{"compound": "SrTiTeO6", "space_group": "P312", "method": "HSE06", "computed least direct gap [eV]": 4.58, "density [g/cm³]": 4.77, "energy above competing phases [meV/atom]": -39}
{"compound": "Cr1 O6 Y3", "space_group": "R-3, No. 148", "method": "HSE06", "computed least direct gap [eV]": 5.04}
{"compound": "Ba3 C1 F7 O3 Sc1", "space_group": "Cmcm, No. 63", "method": "HSE06+D3", "computed least direct gap [eV]": 7.26, "density [g/cm³]": 4.77, "energy above competing phases [meV/atom]": -1}
{"compound": "sinhalite (MgAlBO4)", "method": "HSE06", "computed least direct gap [eV]": 8.38}
{"compound": "B2 Bi2 Ca1 O7", "space_group": "P63/m, No. 176", "method": "r2SCAN+rVV10", "computed least direct gap [eV]": 3.50}
{"compound": "Ge1 O3 Sn1", "space_group": "R-3, No. 148", "method": "HSE06+D3", "computed least direct gap [eV]": 3.86, "computed band gap with spin-orbit coupling [eV]": 2.60, "density [g/cm³]": 5.60, "energy above competing phases [meV/atom]": 20}
{"compound": "Al1 In3 P4", "space_group": "P-43m, No. 215", "method": "HSE06", "computed least direct gap [eV]": 2.07, "computed band gap with spin-orbit coupling [eV]": 2.04, "experimental value": "Al1 In3 P4 (alloy, P63mc): band gap 2.05 eV (nanostructure, 300 K, cathodoluminescence)"}
{"compound": "Ca1 O6 Sn1 Ti2", "space_group": "Pmm2, No. 25", "method": "HSE06", "computed least direct gap [eV]": 3.37, "density [g/cm³]": 4.37}
{"compound": "K8Bi2Te", "space_group": "Immm", "method": "HSE06", "computed least direct gap [eV]": 0.69, "density [g/cm³]": 3.07, "energy above competing phases [meV/atom]": 22}
{"compound": "Ba5Bi3F", "space_group": "I4/mcm", "method": "HSE06", "computed least direct gap [eV]": 1.03}
{"compound": "Ag2 Hg1 S2 Se2 Si1", "space_group": "C2, No. 5", "method": "r2SCANh", "computed least direct gap [eV]": 1.74, "density [g/cm³]": 5.76, "energy above competing phases [meV/atom]": 29}
{"compound": "Lu6 O12 W1", "space_group": "R-3, No. 148", "method": "HSE06", "computed least direct gap [eV]": 4.42}